Simulation summary

We ran DFT (r2SCAN) on YCoGa5 (space group P4/mmm) and found that its G is 61 GPa and its Young's modulus (Y) is 152 GPa.
We ran DFT-PBEsol on AgCd2InSe4 (space group I-4) and found that its magnetic moment is 0.0 Bohr magnetons per atom.
When CdUF6 (space group P-6) is calculated with DFT (r2SCAN), the density ρ is 6.83 g/cc and the cohesive energy per atom is 4.91 eV per atom.
When HfICl (space group C2/m) is calculated with r²SCAN+rVV10, the magnetic moment is 0.0 Bohr magnetons per atom.
When Pb(OH)2·H2O (space group P4bm) is calculated with r²SCAN+rVV10, the magnetic moment is 0.0 Bohr magnetons per atom.
When FeTiO3 (space group P-1) is calculated with r²SCAN+U+rVV10, the formation energy per atom is -2.6 eV per atom. Measurements on FeTiO3 (ilmenite, R-3) find a formation enthalpy of -1232 kJ/mol (298 K).
When Y3SnBr5 (space group C2/m) is calculated with r²SCAN+rVV10, the mean atomic volume is 32 Å³ per atom.
When V2PdH2 (space group I4/mmm) (element: H) is calculated with DFT (r2SCAN), the average binding energy of the H atoms is 0.38 eV per atom, the ΔV/V0 on H insertion (V0 = volume of the H-free host) is 8.3 %, the energy above competing phases after complete H removal is 37 meV per atom, the unsigned volumetric swelling due to its hydrogen content is 8.3 % and the average binding energy Eb of hydrogen is 0.38 eV.
When Ti3TaP4 (space group R3m) is calculated with DFT (r2SCAN), the formation energy per atom is -1.2 eV per atom.
We ran DFT (r2SCAN) on TiNiSi-type MnCoGe (metal: Mg, role: anode) and found that its average voltage vs. Mg down to 0.05 V is 0.15 V, its capacity for magnesium uptake on discharge to 0.05 V is 575 mAh/g and its volume expansion on discharge to 0.05 V vs. Mg metal is 126 %.
We ran DFT (r2SCAN) on cristobalite-type BPO4 (space group I-4) and found that its high-frequency dielectric constant ε∞ (r2SCAN) is 2.49. In the lab, BPO4 (I-4) shows an electronic permittivity of 2.7 (tetragonal I-4, single crystal, in the basal plane, 300 K, FTIR reflectivity).
We ran DFT (r2SCAN) on HfOClF (space group P42/mmc) and found that its magnetic moment is 0.0 Bohr magnetons per atom.
We ran DFT (r2SCAN) on Sm2Mg3Cd (space group R-3m) and found that its formation energy per atom is -0.2 eV per atom.
We ran r²SCAN+rVV10 on RuCl2F (space group Immm) and found that its magnetic moment is 0.2 Bohr magnetons per atom.
We ran r²SCAN+rVV10 on B2CN2 (space group R3m) and found that its magnetic moment is 0.0 Bohr magnetons per atom.
We ran r²SCAN+rVV10 on EuS3 (space group Aea2) (remark: the magnetic order is undecided) and found that its maximum local moment m_max is 6.78 μ_B, its magnetisation μ0M is 0.89 T, its absolute DOS spin polarization at EF is 100 % and its energy of the lowest non-ferromagnetic order relative to the ferromagnetic state is 4 meV per magnetic atom.
When Mn2Fe2SiP (space group P-6) is calculated with DFT (r2SCAN), the magnetic moment is 1.5 Bohr magnetons per atom.
We ran hybrid DFT (HSE06) on Cs2RbLuF6 (space group R-3) and found that its mean atomic volume is 22 Å³ per atom.
We ran hybrid DFT (HSE06) on Rb2MnF5 (space group P4/mmm) and found that its calculated energy band gap is 4.1 eV.
We ran PBEsol+DMFT at 600 K with a fixed double counting on LaCo2Ge2 (space group I4/mmm) (double counting: fixed, kelvin: 600) and found that its DMFT magnetic-ion character of the band-edge states (lesser of the two edge values, 0 if there is no gap or a broad band defines it) is 0.0 %.
We ran DFT-PBE on BaNdV2O6 (space group Fm-3m) (without spin polarization) and found that its bulk modulus is 187 GPa.
When Sr2BiFeO6 (space group Fm-3m) is calculated with r²SCANh, the calculated minimum direct energy gap is 1.37 eV and the density ρ is 6.76 g/cc.
When CsMn2PO (space group I4mm) is calculated with r²SCAN+rVV10, the maximum altermagnetic spin splitting is 0.79 eV, the average altermagnetic spin splitting is 0.364 eV and the E(lowest non-altermagnetic order) − E(lowest altermagnetic order) is 0.0 meV per magnetic atom.
We ran r²SCAN+U+rVV10 on LiFeW3Cl12 (space group P312) and found that its density ρ is 4.44 g/cc and its energy relative to competing phases is -2 meV per atom.